Calculated properties

Task: estimate the optPBE-vdW result for CsCl-type potassium hydride ((001) plane strained biaxially by -2.4%).
Answer: cell volume per atom 18.5 Å^3/atom
When unstrained KH (Fm-3m) is measured, the volume is 23.15 Å³/atom (diffraction).

Task: estimate the r²SCAN result for NbPdAl in No. 107.
Answer: cell volume per atom 15.5 Å^3/atom

Task: estimate the vdW-DF-cx result for barium zincate (BaZnO₂) in No. 152.
Answer: cell volume per atom 16.6 Å^3/atom
Experimentally, BaZnO2 (P3121) has a volume of 17.00 Å³/atom (diffraction).

Task: estimate the r²SCAN result for Sn₃Si₄ in No. 166.
Answer: cell volume per atom 26.2 Å^3/atom

Task: estimate the PET-OMat-S (machine-learned potential) result for InGaNBi in No. 31.
Answer: cell volume per atom 23.1 Å^3/atom

Q: What does N12 give for ScGa₂AlN₄ in No. 25 ([100] axis strained uniaxially by +2%)?
A: The cell volume per atom is 11.7 Å^3/atom.

Task: estimate the GGA-PBEsol result for B19 MoIr in No. 51 ((001) plane strained biaxially by +1%).
Answer: cell volume per atom 14.7 Å^3/atom
When unstrained MoIr (Pmma) is measured, the volume is 14.64 Å³/atom (diffraction).

Q: What does GGA-PBEsol give for La₄Ti₃O₁₂ in No. 148 ((0001) plane strained biaxially by +0.75%)?
A: The cell volume per atom is 12.2 Å^3/atom.
In the lab, unstrained La4Ti3O12 (R-3) shows a volume of 12.33 Å³/atom (diffraction).

Task: estimate the HSE result for ZnInAl in No. 129.
Answer: cell volume per atom 19.8 Å^3/atom

Q: What does MS-B86bl give for Ti₃SnO₈ in No. 71?
A: The cell volume per atom is 11.1 Å^3/atom.

Q: What does vdW-DF2 give for InSc3SeTe5 in R3m?
A: The cell volume per atom is 33.1 Å^3/atom.

Task: estimate the MACE-MPA-0 (machine-learned potential) result for infinite-layer SrCuO₂ in No. 123.
Answer: cell volume per atom 13.6 Å^3/atom

Task: estimate the r2SCAN+SOC result for CaZr2Pt2 in I4/mmm.
Answer: cell volume per atom 23.0 Å^3/atom

Task: estimate the SG4 result for NiCu₂ in No. 164.
Answer: cell volume per atom 11.0 Å^3/atom

Q: What does GGA-PBEsol give for Ti₂WAl₃ in No. 164?
A: The cell volume per atom is 15.4 Å^3/atom.

Q: What does N12 give for HfPb in No. 63?
A: The cell volume per atom is 23.7 Å^3/atom.

Task: estimate the r²SCAN result for Si3CGe2 in I-4m2 (-1.2% uniaxial strain along [110]).
Answer: cell volume per atom 17.0 Å^3/atom

Task: estimate the GGA-PBEsol result for Y2LuAlO6 in R-3 (+2% biaxial strain in the (10-10) plane).
Answer: cell volume per atom 12.4 Å^3/atom

Task: estimate the vdW-DF result for calcium metaniobate (CaNb₂O₆) in No. 12 ((001) plane strained biaxially by -0.5%).
Answer: cell volume per atom 14.5 Å^3/atom
Measurements on unstrained CaNb2O6 (Pbcn) find a volume of 12.41 Å³/atom (diffraction).

Task: estimate the HSE12s result for AuBiF₄ in No. 141.
Answer: cell volume per atom 15.6 Å^3/atom

Task: estimate the PET-MAD-S 1.6 (machine-learned potential) result for Nb₄Co₃Ir in No. 139 ([110] axis strained uniaxially by -1.5%).
Answer: cell volume per atom 14.4 Å^3/atom

Q: What does vdW-DF3-opt1 give for Zn3HgSn8 in Pm-3m?
A: The cell volume per atom is 25.5 Å^3/atom.

Task: estimate the HSE result for BaAgAuGa2 in Imm2.
Answer: cell volume per atom 23.6 Å^3/atom

Task: estimate the r²SCAN result for AcSCl in F-43m (+1% biaxial strain in the (111) plane).
Answer: cell volume per atom 29.6 Å^3/atom

Q: What does GGA-PBEsol give for AlB2-type CaSi2 in P6/mmm?
A: The cell volume per atom is 19.8 Å^3/atom.
When CaSi2 (P-3m1) is measured, the volume is 22.25 Å³/atom (diffraction).

Task: estimate the CHGNet 0.3.0 (machine-learned potential) result for B2 PdLi.
Answer: cell volume per atom 13.5 Å^3/atom
In the lab, it shows a volume of 13.19 Å³/atom (diffraction).

Q: What does GFN1-xTB (tight binding) give for Ge3Si2C in P3m1 (+2.4% biaxial strain in the (11-20) plane)?
A: The cell volume per atom is 20.2 Å^3/atom.

Task: estimate the SCAN result for ZrAuIn in No. 216.
Answer: cell volume per atom 22.1 Å^3/atom

Task: estimate the MS0 result for HfZrNbN₂ in No. 160.
Answer: cell volume per atom 13.4 Å^3/atom

Q: What does r2SCAN+rVV10 give for wolframite-type indium vanadate in No. 13 ((001) plane strained biaxially by +1.5%)?
A: The cell volume per atom is 11.1 Å^3/atom.
Experiment gives unstrained InVO4 (Cmcm) a volume of 13.53 Å³/atom (diffraction).

Q: What does rev-vdW-DF2 give for S in C2221 (+0.75% biaxial strain in the (001) plane)?
A: The cell volume per atom is 24.3 Å^3/atom.
Experimentally, unstrained S (Fddd) has a volume of 26.15 Å³/atom (293 K, diffraction).

Q: What does optB88-vdW give for Zr₄TiAg in No. 123?
A: The cell volume per atom is 21.0 Å^3/atom.